Simulation summary

mTASK gives Sr2CrNbO6 (space group Fm-3m) (spins alternating (111) planes) a computed VBM–CBM gap of 3.03 eV. In experiments on Sr2CrNbO6 (Fm-3m), the band gap is 2.36 eV (diffuse reflectance). DFT (r2SCAN) gives Ca1 Cd1 Cu4 Mg4 (space group P-1) a density of states within about 0.2 eV of the Fermi energy of 0.403 states/eV per atom. DFT (r2SCAN) gives Co7 Ir1 Ti8 (space group I4/mmm) a magnetization M of 0.44 μB/atom. DFT (r2SCAN) predicts that α-NiMoO4 (+2.4% biaxial strain in the (001) plane, other dimensions held) (remark: doubtful) has an average electron effective mass of 1.89 m_e. DFT-LDA predicts that HfPtVS6 (space group P-31m) (remark: doubtful: it includes the strain energy of another functional's geometry) has a total-energy difference E − E(ordered P312) of -18.99 meV/atom. optB88-vdW predicts that Ag4 Sn1 (space group C2/m) (+2.4% biaxial strain in the (100) plane) has a density of states within about 0.2 eV of the Fermi energy of 0.265 states/eV per atom. hybrid DFT (HSE06) gives As2 Fe3 O8 (space group P-1) an a of 5.205 angstrom, a length of lattice vector b of 5.409 angstrom, a c-axis length of 6.777 angstrom, a ρ_calc of 4.423 g/cm3, a mean nearest-neighbor separation of 1.750 angstrom and a shortest bond length from As to its first coordination sphere of 1.666 angstrom. HSE06+D3 gives Ar (space group Fm-3m) (at 4 GPa) a bulk modulus B0 of 23 GPa. When Ar (fcc, Fm-3m) at ambient pressure is measured, the bulk modulus is 2.7 GPa (low temperature).